Calculations on NaAsS2 (R-3m) with PET-OMat-S (machine-learned potential) (remark: without LO-TO splitting) yield a highest zone-center phonon frequency of 277 cm-1.
Calculations on AuRh$_{2}$Zr (P4/mmm, no. 123) (lattice fixed to that of ZrRh$_{2}$Cu) with HSE06 (remark: without LO-TO splitting) yield a highest zone-center phonon frequency of 243 cm-1.
With SevenNet-0 (machine-learned potential), we obtain for Zn4SeTe3 (P4/mmm) (remark: without LO-TO splitting) a highest zone-center phonon frequency of 151 cm-1.
Calculations on chalcopyrite AgInSe2 (I-42d) (-4.5% uniaxial strain along [110]) with PET-OMAD-S (machine-learned potential) (remark: without LO-TO splitting) yield a highest zone-center phonon frequency of 206 cm-1. As measured, unstrained AgInSe2 (I-42d) has a highest zone-centre phonon of 219 cm⁻¹ (single crystal, polarised far-infrared reflectivity at room temperature).
With MACE-MPA-0 (machine-learned potential), we obtain for AuBa$_{2}$P (R-3m, no. 166) (remark: without LO-TO splitting) a highest zone-center phonon frequency of 176 cm-1.
Calculations on Pd$_{2}$PtTi (P4/mmm, no. 123) (lattice fixed to that of HfPtPd$_{2}$) with LDA (remark: without LO-TO splitting) yield a highest zone-center phonon frequency of 187 cm-1.
With SevenNet-0 (machine-learned potential), we obtain for BaGaGeZn$_{2}$ (I4mm, no. 107) (remark: without LO-TO splitting) a highest zone-center phonon frequency of 130 cm-1.
Calculations on BaSc2AgZn (I4mm) with HSE06 (remark: without LO-TO splitting) yield a highest zone-center phonon frequency of 175 cm-1.
With PBEsol, we obtain for CuRu$_{4}$Ti$_{3}$ (R-3m, no. 166) (remark: without LO-TO splitting) a highest zone-center phonon frequency of 287 cm-1.
With r2SCAN, we obtain for Ba$_{3}$Bi$_{2}$FeO$_{9}$ (P-3m1, no. 164) (remark: without LO-TO splitting) a highest zone-center phonon frequency of 565 cm-1.
With GFN1-xTB (tight binding), we obtain for CSi (C2/m, no. 12) (-1.2% uniaxial deformation along [100]) (remark: without LO-TO splitting) a highest zone-center phonon frequency of 882 cm-1. In experiments on unstrained CSi (3-layer polytype, F-43m), the highest zone-centre phonon is 795 cm⁻¹ (Raman).
With r2SCAN, we obtain for S$_{2}$SeTeZn$_{4}$ (Cm, no. 8) (+3.6% strain along the [100] axis, no transverse cell relaxation) (remark: without LO-TO splitting) a highest zone-center phonon frequency of 275 cm-1.
Calculations on R-Nb$_{2}$O$_{5}$ with HISS (remark: without LO-TO splitting) yield a highest zone-center phonon frequency of 861 cm-1. As measured, Nb2O5 (C2/m) has a highest zone-centre phonon of 995 cm⁻¹ (N, 298 K).
With HSE06, we obtain for In$_{2}$La$_{3}$ (Immm, no. 71) (-1.2% isotropic strain within the (010) plane) (remark: without LO-TO splitting) a highest zone-center phonon frequency of 150 cm-1.
Calculations on AgCuTi$_{4}$ (Cmmm, no. 65) with PBEsol (remark: without LO-TO splitting) yield a highest zone-center phonon frequency of 301 cm-1.
Calculations on Pb$_{4}$SSe$_{2}$Te (P4/mmm, no. 123) (+0.5% isotropic strain within the (001) plane) with PET-MAD-S 1.6 (machine-learned potential) (remark: without LO-TO splitting) yield a highest zone-center phonon frequency of 186 cm-1.
With PET-MAD-S 1.6 (machine-learned potential), we obtain for C$_{4}$Hf$_{2}$NbV (Cmmm, no. 65) (remark: without LO-TO splitting) a highest zone-center phonon frequency of 748 cm-1.
With LDA, we obtain for AlAs$_{4}$BGaIn (Pm, no. 6) (remark: without LO-TO splitting) a highest zone-center phonon frequency of 577 cm-1.
With MACE-MPA-0 (machine-learned potential), we obtain for zinc-blende CuO (+2.4% uniaxial deformation along [110]) (remark: without LO-TO splitting) a highest zone-center phonon frequency of 308 cm-1. In the lab, unstrained CuO (monoclinic (tenorite), C2/c) shows a highest zone-centre phonon of 625 cm⁻¹ (powder, 300 K, Raman spectroscopy).
Calculations on GeO$_{5}$Y$_{2}$ (Cmc2$_{1}$, no. 36) (+1% isotropic strain within the (001) plane) with PBEsol (remark: without LO-TO splitting) yield a highest zone-center phonon frequency of 801 cm-1.
Calculations on TaO (R-3m) with PET-MAD-S 1.6 (machine-learned potential) (remark: without LO-TO splitting) yield a highest zone-center phonon frequency of 324 cm-1.
With PBEsol, we obtain for Ca$_{2}$OSc$_{2}$Si$_{2}$ (I4/mmm, no. 139) (remark: without LO-TO splitting) a highest zone-center phonon frequency of 472 cm-1.
With PBEsol, we obtain for double perovskite La$_{2}$NaO$_{6}$Ta (-2.4% biaxial strain in (010), no Poisson relaxation) (remark: without LO-TO splitting) a highest zone-center phonon frequency of 748 cm-1.
Calculations on Bi$_{2}$O$_{6}$Sr (P-31m, no. 162) (P = 3 GPa) with r2SCAN (remark: without LO-TO splitting) yield a highest zone-center phonon frequency of 595 cm-1.
With PBEsol, we obtain for InPd$_{9}$Sb$_{2}$ (P-3m1, no. 164) (remark: without LO-TO splitting) a highest zone-center phonon frequency of 204 cm-1.
Calculations on LaPd$_{2}$Sn$_{2}$ (C2/m, no. 12) with MACE-MPA-0 (machine-learned potential) (remark: without LO-TO splitting) yield a highest zone-center phonon frequency of 180 cm-1.
Calculations on InTe$_{2}$Y (Amm2, no. 38) with r2SCAN (remark: without LO-TO splitting) yield a highest zone-center phonon frequency of 169 cm-1.
Calculations on AuNb (P4/mmm, no. 123) with PET-OMat-S (machine-learned potential) (remark: without LO-TO splitting) yield a highest zone-center phonon frequency of 176 cm-1.
Calculations on BaCaSe2 (P63/mmc) with PBEsol (remark: without LO-TO splitting) yield a highest zone-center phonon frequency of 241 cm-1.
With r2SCAN+rVV10, we obtain for Ni2InF8 (C2/m) (on the lattice of Pd2InF8) (remark: without LO-TO splitting) a highest zone-center phonon frequency of 585 cm-1.
With HSE06, we obtain for Rb2In2PbSn (P4mm) (+5.4% shear strain between [001] and [110]) (remark: without LO-TO splitting) a highest zone-center phonon frequency of 139 cm-1.
With PET-OMat-S+D3(BJ) (machine-learned potential), we obtain for Al$_{3}$PSb$_{2}$ (P3m1, no. 156) (remark: without LO-TO splitting) a highest zone-center phonon frequency of 431 cm-1.